Calculated properties

compound, symmetry, case, theory, remark, result, observed
C3H20N4Se10, Fmm2, -, HSE06+D3(BJ), -, average volume per atom 15.2 A^3/atom, -
LaCuS2, P63/mmc, -, AM05, -, average volume per atom 29.0 A^3/atom, LaCuS2 (P21/c): volume = 20.70 Å³/atom (diffraction)
Cu₇Pb, I4/mmm, -, HSE06 hybrid DFT, doubtful: it relaxed to a cell whose proportions differ from the given one's by over 8%, bulk modulus B 104 GPa, -
LaMnTiSn₂, I4̄m2, -, PBEsol+SOC, doubtful, calculated energy band gap 0.00 eV, -
tetragonal Cu₂CdGeSe₄, -, +1.2% uniaxial strain along [110], HSE06 hybrid DFT, -, calculated direct band gap 0.827 eV, "unstrained Cu2CdGeSe4 (α, stannite type, I-42m): band gap = 1.29 eV"
1T-HfS₂, -, -, DFT-LDA, -, calculated energy band gap 0.86 eV, "band gap = 1.99 eV (1T, CdI2-type, 300 K, optical absorption)"
Ba₂NiAl, R3m, on the lattice of Ba2IrAl, SOGGA, -, density of electronic states g(E) within roughly 0.2 eV on either side of the Fermi level 1.058 states/eV per atom; Fermi velocity averaged over the Fermi surface 2.969 10⁵ m/s, -
Sn₃Cd₃Se₂Te₄, Cm, -, r²SCAN+rVV10, -, ρ 6.683 g/cc; ⟨dNN⟩ 2.948 Å; cell parameter a 22.32 Å; lattice parameter b 4.325 Å; c-axis lattice parameter 7.415 Å; lattice parameter β (conventional cell) 109.1 degrees, -
ZrBi, P2₁3, -, HSE12, -, bulk modulus B 104 GPa, -
Ti₂CuAl, Pmmm, at 12 GPa, PET-MAD-S 1.6 (machine-learned potential), -, average volume per atom 13.7 A^3/atom, -
Zr₃GeP, Cmcm, -, HSE06 hybrid DFT, -, bulk modulus B 129 GPa, -
AgLi₂IrH₆, P3̄m1, "+1% biaxial strain in the (0001) plane, other dimensions held", HSE06+BSE, -, Eb^exc of the direct-exciton ground state 0.539 eV; lowest dipole-allowed exciton energy 3.291 eV; refractive index at λ = 589 nm from the Bethe–Salpeter equation 2.170, -
ordered PbS₀.₇₅Te₀.₂₅, Amm2, -, PET-MAD-S 1.6 (machine-learned potential), -, formation energy per atom -0.62 eV/atom, -
Ge₂Bi₂Se₅, -, free-standing 2D crystal, HSE06 hybrid DFT, -, cell parameter a 4.067 Å; ⟨dNN⟩ 2.826 Å; geometric thickness (center to center of the outermost atoms) 13.46 Å, -
WMoP₂As₂, Cm, +0.75% biaxial strain in the (010) plane, PET-OMat-S (machine-learned potential), -, E(ε) − E(0) 1.518 meV per atom; mean in-plane stress σ∥ (positive = tensile) 2.031 GPa, -
K₄Cd₄As₂BiSb, I4mm, -, HLE16, -, calculated direct band gap 0.743 eV, -
montroydite (HgO), Pnma, -2.4% biaxial strain in the (010) plane, HSE06+D3, -, average volume per atom 16.8 A^3/atom, unstrained HgO (Pnma): volume = 16.07 Å³/atom (diffraction)
Mo₃S₄Se₂, Cm, at 6 GPa, PET-MAD-S 1.6+D3(BJ) (machine-learned potential), -, average volume per atom 16.9 A^3/atom, -
RbZnInCl₆, P312, -, r2SCAN meta-GGA, -, ΘD (elastic) 179.9 K, -
YPd₅Ge₂, Immm, -, DFT (PBEsol), -, cell parameter a 3.800 Å; lattice parameter b 7.167 Å; c-axis lattice parameter 9.776 Å; ρ 9.559 g/cc; ⟨dNN⟩ 2.496 Å, -
BaAl₂HfO₆, R32, -, DFT (PBEsol), without LO-TO splitting, ω_max(Γ) 751 cm-1, -
Ga₂Al₄AsP₅, P3m1, -, HSE06 hybrid DFT, -, calculated direct band gap 2.674 eV; hole conductivity effective mass (directional harmonic mean) 0.351 m₀, -
Nb₂Ir₃Co₃, P6̄m2, -, DFT (PBEsol), -, density of electronic states g(E) within roughly 0.2 eV on either side of the Fermi level 0.721 states/eV per atom; spin polarization near EF 3.47 %; maximum local spin moment 0.210 Bohr magnetons, -
CaMgV₂O₇, C2, -, DFT (PBEsol), -, CBM effective mass 2.48 m₀, -